Crystal  Symmetry  System  Functional  Remark  Result  experiment
Ag1 F6 K1 Zn2  #123  -  PET-MAD-S 1.6 (machine-learned potential)  -  formation energy -2.44 eV per atom  -
Bi2Te3-type In2Te3  #166  external pressure of 0.5 GPa  rVV10  -  volume 31.8 Å³ per atom  In2Te3 (F-43m) at ambient pressure: volume 35.18 Å³/atom (diffraction)
Cd1 N1 Rh1 Sr2  #123  -2% uniaxial deformation along [001]  PBEsol+DMFT  -  largest lasting moment of a d shell in the paramagnet 0.045 μB; largest instantaneous moment of a d shell 1.148 μB; mass enhancement of the quasiparticles 1.028  -
PdAgSn4  P4/mmm  -  PBEsol  -  density of states within about 0.2 eV of the Fermi level 0.382 states/eV per atom  -
Zn3GaFeO6  R3m  on the lattice of Zn3InFeO6  PBEsol  -  density of states within about 0.4 eV of the Fermi level 0.271 states/eV per atom; spin polarisation near the Fermi level -53.58 %; largest spin moment on one atom 2.239 μB  -
Co1 Ir2 Zn1  #99  -  LDA  doubtful; without LO-TO splitting  highest zone-center phonon 262 cm⁻¹  -
C1 Gd2 N2 O2  #164  (0001)-plane biaxial strain: +1.6%  SevenNet-l3i5 (machine-learned potential)  -  energy relative to the unstrained cell 4.081 meV/atom; mean in-plane stress, positive in tension 2.683 GPa  -
Mo3 S2 Sn1 Te6  #156  -  r²SCAN+rVV10  -  formation energy -0.31 eV per atom  -